compound  symmetry  system  theory  remark  result  observed
Se  P3121  -  DFT (LDA)  doubtful: it includes the strain energy of another functional's geometry  relative total energy (C2/c phase taken as zero) -143.3 meV/atom  -
tetragonal Ti4Zn  I4/mmm, tetragonal  -  hybrid DFT (HSE06)  doubtful: it relaxed to a cell whose proportions differ from the given one's by over 8%; without LO-TO splitting  ω_max(Γ) 274 cm⁻¹  -
orthorhombic Ni2PdSn  Cmcm, orthorhombic  -  DFT (PBEsol)  -  enthalpy of formation -0.29 eV per atom  -
monoclinic NO2  P21/c, monoclinic  -  PET-MAD-S 1.6+D3(BJ) (machine-learned potential)  -  volume 12.9 Å^3/atom  volume 13.54 Å³/atom (228 K, diffraction)
tetragonal Cs2SnCl3Br  I4mm, tetragonal  -  r²SCAN+D3(BJ)  doubtful: it includes the strain energy of another functional's geometry  enthalpy of formation -1.83 eV per atom  -
scheelite-type ScVO4  -  +1% isotropic strain within the (110) plane  DFT (r2SCAN)  -  c 10.73 Å; crystallographic density Dx 4.217 g/cc; nearest-neighbor distance averaged over all atoms 1.802 Å; shortest center-to-vertex distance in the V coordination polyhedron 1.718 Å; longest V bond length in the first coordination shell 1.738 Å; strain perpendicular to the (110) plane -1.204 %  unstrained ScVO4 (I41/amd): density 3600 kg/m³
rhombohedral CdZn3GeO6  R3m, rhombohedral  keeping the CdZn3SnO6 lattice  SevenNet-0+D3(BJ) (machine-learned potential)  -  lowest zone-centre optic mode frequency (negative when imaginary) 43.22 cm⁻¹  -
Ti2Mn3Fe  R-3m  -  DFT (r2SCAN)  doubtful  volume 13.2 Å^3/atom  -
monoclinic La3As2Se  C2/m, monoclinic  -  HSEsol+SOC  -  calculated bandgap energy 0.00 eV  -
cubic ScZnIn  F-43m, cubic  -  SevenNet-l3i5 (machine-learned potential)  without LO-TO splitting  ω_max(Γ) 189 cm⁻¹  -
rhombohedral K2AuH  R-3m, rhombohedral  -  PET-MAD-S 1.6 (machine-learned potential)  -  VRH shear modulus G 8.83 GPa; VRH Young's modulus 21.79 GPa; c11 21.27 GPa; c12 6.96 GPa; c13 10.26 GPa; c33 27.92 GPa  -
BaSc2AgZn  I4mm  -  DFT (LDA)  -  density of states within about 0.2 eV of the Fermi energy 1.268 states/eV per atom  -